DFT results

Q: What does r²SCAN+rVV10 give for TaWMo2S8 [Cm]?
A: The density of states within about 0.4 eV of the Fermi energy is 0.244 states/eV per atom.

Q: What does vdW-DF-cx give for tetragonal Ti3WCu4 [#107]?
A: The ΔE_f is 0.0 eV/atom.

Q: What does PET-OMAD-S (machine-learned potential) give for rhombohedral In3Ga2P4As [#160]?
A: The Hill shear modulus is 32.49 GPa, the Young's modulus (Voigt–Reuss–Hill average) is 83.79 GPa, the elastic constant C11 is 113.3 GPa, the elastic constant C12 is 43.33 GPa, the elastic constant C13 is 38.16 GPa and the elastic constant C33 is 132.2 GPa.

Task: estimate the PET-OMAD-S (machine-learned potential) result for hafnium incorporated on the bismuth sublattice (HfBi) in tetragonal K2AgBiSb2 [#115] (site fraction 1/4).
Answer: substitutional energy -1.5 eV

Task: estimate the LDA result for the (11-20) surface of Hf3TiC4 [R-3m] (6.4 Å film).
Answer: vacuum work function 3.6 eV

Experiment gives KCl (Fm-3m) an ionisation energy of 8.6 eV (slow-electron absorption).
Task: estimate the r2SCAN result for potassium chloride(001) (slab thickness = 15.6 Å).
Answer: ionisation energy 6.5 eV

In the lab, Zr2Au (I4/mmm) shows a = 3.28, c = 11.6 Å (C11b).
Task: estimate the PBE result for tetragonal Zr2Au [#139].
Answer: a-axis length 3.313 Å and cell length c 11.66 Å

Q: What does PBE give for neutral tellurium on the selenium site (TeSe) in a sheet of Zr2S2SeTe (36-atom supercell, referenced to the pure elements)?
A: The defect formation enthalpy ΔH_f is 0.7 eV.

Measurements on SiO2 (amorphous) find a mean surface energy of 0.259 J/m² (296 K, surface enthalpy, dried precipitated silica gel, heat of solution calorimetry).
Task: estimate the PBE result for the (100) surface of stishovite (SiO2) [P42/mnm] (6.4 Å film).
Answer: E_surf 1.0 J/m2

Task: estimate the PBE result for the (11-20) surface of PbAs2O6 [P-31m] (10.0 Å film).
Answer: conduction band minimum below the vacuum level 4.5 eV

Measurements on In0.5Ga0.5As (alloy, F-43m) find a band gap of 0.72 eV (polycrystal, 300 K, direct, n = 5e16 to 2.5e18 cm-3, photoconductivity).
Q: What does HSEsol give for CuPt-ordered In0.5Ga0.5As [#160]?
A: The calculated minimum vertical band gap is 0.381 eV.

Q: What does LDA give for a 2D slab of monoclinic VSnS4 [#10] (2 layers thick)?
A: The magnetization M is 0.1 μB/atom.

Task: estimate the PBE result for MoRu2Al [Fm-3m] (remark: doubtful: it includes the strain energy of another functional's geometry).
Answer: ΔE_f -0.3 eV/atom

Q: What does MACE-MPA-0 (machine-learned potential) give for the (100) surface of TiMoN [I-4m2] (8.5 Å film)?
A: The E_surf is 2.0 J/m2.

Task: estimate the r2SCAN result for orthorhombic Au4In4SnSb3 [#38] (remark: doubtful).
Answer: AuInSn–AuInSb mixing energy (Amm2 endmembers as reference) 0.899 meV per atom

Q: What does PBEsol give for monoclinic InBGa4Al6Sb12 [#8]?
A: The mass per unit volume is 4.954 g cm⁻³, the average nearest-neighbor distance is 2.582 Å, the a-axis length is 14.30 Å, the lattice constant b is 12.97 Å, the cell length c is 7.449 Å and the interaxial angle β in the conventional cell is 100.3 °.

Q: What does r2SCAN give for orthorhombic Ta2NbSi6(001) [#21] (slab thickness = 6.6 Å)?
A: The density of states within about 0.2 eV of the Fermi energy is 0.798 states/eV per atom.

Task: estimate the HSE06@PBE result for orthorhombic calcium bromide.
Answer: calculated largest gap near E_F 5.964 eV and calculated ε(lowest unoccupied) − ε(highest occupied) 5.964 eV

Task: estimate the PBEsol result for Co4SiV [Pmc21].
Answer: magnetization M 0.2 μB/atom

Task: estimate the PBE result for trigonal In2BiTe3(10-10) [#164] (slab thickness = 11.5 Å) (remark: doubtful: it includes the strain energy of another functional's geometry).
Answer: E_surf 0.3 J/m2

Q: What does PBE give for the (100) surface of CoAl [Pmmn] (5.4 Å film)?
A: The E_surf is 1.9 J/m2.

Q: What does LAK give for Ti2GeO6 [C2] (remark: doubtful)?
A: The harmonic mean of the directional hole effective masses is 3.857 m_0.

When WO3 (P6/mmm) is measured, a = 7.298, c = 3.899 Å (diffraction).
Task: estimate the PBEsol result for hexagonal tungsten trioxide [#191].
Answer: a-axis length 7.392 Å and cell length c 3.801 Å

Task: estimate the PBE result for neutral fluorine in an interstitial position (F_i) in bct carbon [#139] (32-atom supercell, referenced to the pure elements) (remark: doubtful: it includes the strain energy of another functional's geometry).
Answer: defect formation enthalpy ΔH_f 8.4 eV